Simulation summary

compound	symmetry	system	method	remark	result	lab value
trigonal Hf₂Ti₂SSe₇	P3m1	substitutional Sc impurity at the Ti site (site 2 of 2), 25% Sc	r2SCAN+D3(BJ)	doubtful: the average over energy may be far from the value at the Fermi level itself, and can even change the other way	density of states within about 0.4 eV of the Fermi level 0.204 states/eV per atom	-
monoclinic MgCd₂Zn₂S₅	Cm	(010) face, 3.9 Å film	HSE	-	surface energy 0.37 J/m2	-
orthorhombic Na₂LiBa₃SbBi₂	Amm2	-	WC	-	volume 34.5 Å³/atom	-
AlB2-type ScZn₂	-	-	GGA-PBEsol	without LO-TO splitting	top optical phonon 227 cm-1	-
Nb5Se4	I4/m	Sn substituting for Nb (12-fold site), 1 in 15	r2SCAN+SOC	doubtful: it includes the strain energy of another functional's geometry	substitution energy 2.10 eV	-
cubic K₃WS₄	I-43m	(001) face, 15.2 Å film	r²SCAN	-	density of states within about 0.2 eV of the Fermi level 0.743 states/eV per atom	-
YCuOSe	P4/nmm	(100) surface, 9.6 Å film	HSE	-	calculated smallest direct gap 1.666 eV	bulk YCuOSe (tetragonal layered LaCuOS-type, P4/nmm): band gap = 2.58 eV (powder, diffuse reflectance)
monoclinic AlIn₄NAs₃Sb	Cm	-	GGA-PBEsol	-	volume 24.6 Å³/atom	-
hexagonal Nb₂W₅C₇	P-6m2	substitutional B impurity at the C site (site 2 of 4), 4.76% B	EV93	-	density of states within about 0.4 eV of the Fermi level 0.407 states/eV per atom	-
tetragonal CaRuCoAs₂	I-4m2	(100) face, 4.0 Å film	HSE	-	density of states within about 0.2 eV of the Fermi level 0.390 states/eV per atom; spin polarisation near the Fermi level 30.60 %; largest spin moment on one atom 1.505 μB	-
tetragonal SrCaNb₂O₆	I-42m	substitutional Mg impurity at the Ca site, 1 in 4	HSEsol	-	density of states within about 0.4 eV of the Fermi level 0.245 states/eV per atom	-
hexagonal La₃CoGaS₇	P6₃	neutral Cu in an interstitial position, 24-atom cell	HSE	-	largest shift of a host atom 0.381 Å	-
tetragonal MoPd₃	I4/mmm	-	r²SCAN	-	lattice constant a 3.851 Å; lattice constant c 8.010 Å; density 11.61 g/cm³; mean distance to the nearest neighbour 2.723 Å; shortest distance between two atoms 2.723 Å	-
orthorhombic YNbIr₂Sb₂	Pmn2₁	-	rVV10	-	mean electron mass 0.70 m_e	-
tetragonal Li₄PtO₄	I4/m	-	r²SCAN	-	volume 9.8 Å³/atom	-
VMo7	R-3m	Hf substituting for V, 1 in 4	r²SCAN	-	lattice constant a 8.887 Å; lattice constant c 10.89 Å; mean distance from the doped site to its 8 nearest neighbours 2.774 Å; change in volume per atom 1.329 %	-